[r2SCAN meta-GGA] GeSi2 (#8): calculated widest band gap in the vicinity of the Fermi level = 0.629 eV, calculated E_gap (HOMO-LUMO) = 0.629 eV
[HSE06 hybrid DFT] monoclinic ZrO2 (P21/c): calculated widest band gap in the vicinity of the Fermi level = 5.224 eV, calculated E_gap (HOMO-LUMO) = 5.224 eV [expt.: band gap 5.5 eV]